Computed values

[PET-OMat-S (machine-learned potential)] cubic Cu7Ni [Fm-3m]: ΔHf = 0.00 eV per atom
[DFT (PBE)] trigonal Ni3PdSi2 [P-3m1], 4.5 GPa: lattice constant a = 3.930 Å, c-axis lattice parameter = 5.232 Å, crystal density = 8.036 g/cc, mean nearest-neighbour (NN) spacing = 2.376 Å, minimum first-shell distance around Si = 2.269 Å, maximum first-shell bond length around silicon = 2.821 Å
[DFT (PBEsol)] Sr2ScTaO6 [P4/mmm]: ΔHf = -3.21 eV per atom
[hybrid DFT (HSE06)] LaMnO3 [R-3c], no spin: calculated Eg^dir = 0.519 eV
[GLLB-SC] spinel Sn3N4, 12 GPa: calculated Eg^dir = 2.124 eV; vs measured: Sn3N4 (γ, spinel, Fd-3m) at ambient pressure: band gap = 1.55 eV
[EAM (force field)] trigonal Ni2Pd5Co3 [P3m1], uniaxial [11-20] strain of +1.5%: volume = 13.2 A^3/atom
[DFT (PBE)] tetragonal TaTiBa2O6 [P4/mmm]: density of electronic states g(E) within roughly 0.2 eV on either side of the Fermi level = 0.212 states/eV per atom
[DFT (PBE)] tetragonal WCaO4 [I4_1/a], ε_biax = -2% in the (001) plane: volume = 13.2 A^3/atom; vs measured: unstrained WCaO4 (I41/a): volume = 13.04 Å³/atom (298 K, diffraction)
[DFT (PBEsol)] PbZn5S3Se3 [P3m1]: calculated electronic band gap = 0.70 eV
[PET-OMat-S (machine-learned potential)] orthorhombic ordered Sn0.5Ge0.25Si0.25 [Pmm2]: Voigt–Reuss–Hill shear modulus = 28.53 GPa, Hill-averaged Young's modulus = 71.48 GPa, νH = 0.253, HV (empirical estimate) = 4.308 GPa, longitudinal wave speed cL in a polycrystal = 4.209 km/s, vt (polycrystal) = 2.421 km/s
[rSCAN] rhombohedral GeSiCSn [R3m], uniaxial [0001] strain of +2%: density of electronic states g(E) within roughly 0.2 eV on either side of the Fermi level = 0.033 states/eV per atom
[DFT-LDA] tetragonal ordered Mg0.5Cd0.5S [I-42d]: volume = 22.9 A^3/atom
[DFT-LDA] hexagonal GeS [P6_3mc]: lowest zone-center optical phonon frequency (negative if imaginary) = 59.90 cm⁻¹
[PET-OMat-S (machine-learned potential)] rhombohedral Te3MoO12 [R-3], ε_biax = -0.5% in the (0001) plane: volume = 12.6 A^3/atom
[RPBE] PbZrO3 [Amm2], +3% biaxial strain in the (100) plane: volume = 16.0 A^3/atom; vs measured: unstrained PbZrO3 (Amm2): volume = 14.36 Å³/atom (diffraction)
[PBE0@PBE] alpha-Si3N4 [P31c]: calculated electronic band gap = 6.83 eV; vs measured: optical gap = 5.6 eV (powder, diffuse reflectance edge)
[DFT (PBE)] orthorhombic Cd2MgSTe2 [Imm2]: calculated Eg^dir = 0.871 eV
[DFT (PBE)] AgAl5Se8 [F-43m]: ΔHf = -0.74 eV per atom
[PET-MAD-S 1.6 (machine-learned potential)] ThCu2Ge2 [P4/nmm]: Voigt–Reuss–Hill shear modulus = 37.31 GPa, Hill-averaged Young's modulus = 100.8 GPa, elastic constant C11 = 165.3 GPa, elastic constant C12 = 80.51 GPa, elastic constant C13 = 87.50 GPa, elastic constant C33 = 170.5 GPa
[DFT (PBEsol)] cubic GdN [Fm-3m]: net spin moment = 3.50 μB/atom; vs measured: saturation moment per atom = 3.3 μB (0 K)
[DFT (PBEsol)] tetragonal ordered Cs0.5Rb0.5SrI3 [P4/mmm], 4 GPa: volume = 42.5 A^3/atom
[PBE+U] monoclinic Mo2CrAgO8 [C2/c]: volume = 11.9 A^3/atom
[DFT (PBEsol)] orthorhombic ZrAl2O5 [Cmcm], ε_biax = +2% in the (001) plane: directional harmonic mean hole mass ⟨1/mh*⟩⁻¹ = 1.097 mₑ, ΔE vs. the undeformed cell = 8.234 meV per atom, direction-averaged in-plane stress σip (positive for tension) = 5.859 GPa
[PBE+U] tetragonal Ni2AgSbO4 [P4/nmm]: volume = 15.7 A^3/atom
[DFT (PBEsol)] CaMgNb2P4 [P4/mmm] (remark: doubtful): density of electronic states g(E) within roughly 0.2 eV on either side of the Fermi level = 0.353 states/eV per atom
[DFT-LDA] L12 Pt3Ti [Pm-3m]: mean carrier speed at the Fermi energy = 2.749 10⁵ m/s
[rigid-ion Morse (force field)] BaSrTi2O6 [Pm], +2.4% biaxial strain in the (001) plane, other dimensions held (remark: doubtful): ΔE vs. the undeformed cell = 15.20 meV per atom, direction-averaged in-plane stress σip (positive for tension) = 7.633 GPa
[PBE+D3(BJ)] monoclinic AgH4GaO4 [P2/m]: lattice constant a = 4.524 Å, length of lattice vector b = 3.170 Å, c-axis lattice parameter = 6.389 Å, crystal density = 4.452 g/cc, mean nearest-neighbour (NN) spacing = 1.220 Å, lattice parameter β (conventional cell) = 91.12 °
[PBEsol+D3(BJ)] trigonal Te (remark: without LO-TO splitting): highest phonon wavenumber at q = 0 (without LO–TO splitting) = 128 cm⁻¹; vs measured: highest zone-centre phonon = 142 cm⁻¹ (Raman)
[DFT (PBE)] rhombohedral ordered Sn0.1Ge0.2Si0.7 [R3m], ε_biax = +2.25% in the (0001) plane: lattice constant a = 4.075 Å, c-axis lattice parameter = 48.48 Å, crystal density = 3.291 g/cc, mean nearest-neighbour (NN) spacing = 2.407 Å, minimum first-shell distance around Ge = 2.434 Å, maximum first-shell bond length around germanium = 2.677 Å
[SevenNet-0 (machine-learned potential)] tetragonal HfZr2Ba3O9 [P4/mmm]: elastic constant C44 = 83.71 GPa, νH = 0.256, longitudinal wave speed cL in a polycrystal = 6.435 km/s, vt (polycrystal) = 3.687 km/s, Debye temperature from elastic constants = 492.2 K
[DFT (PBEsol)] PbSi2Ge3 [Cm]: average distance from the Pb site to its 4 nearest neighbors = 2.656 Å